DFT results

Crystal; Space group; Functional; Result; observed
SrRuIn4; No. 51; DFT-r2SCAN; mean interband ε2 from 800 to 2500 nm 22; -
AgF2 (silver(II) fluoride); No. 64; DFT-HSE06; calculated least direct gap 2.74 eV; AgF2 (alpha-AgF2, Pbca): band gap 2.2 eV (ceramic, spectroscopic ellipsometry)
Na3MnCr3Se8; No. 166; r2SCAN shifted to the HSE06 gap; "refractive index at 589 nm (across c) 3.60; refractive index at 589 nm (along c) 3.02"; -
Y6MgRu2; No. 71; DFT-r2SCAN; "nearest neighbours (Ru–Ru) 2.56 Å; nearest neighbours (Y–Ru) 2.73 Å; nearest neighbours (Mg–Ru) 3.09 Å; nearest neighbours (Y–Mg) 3.19 Å"; -